First-principles data

1. Ca4TiSiO8 [Cmmm]: DFT (PBEsol) cell volume per atom 11.3 A^3/atom
2. HfGeO4 [Cmmm]: WC cell volume per atom 11.0 A^3/atom [experiment: HfGeO4 (I41/a): volume 10.34 Å³/atom (diffraction)]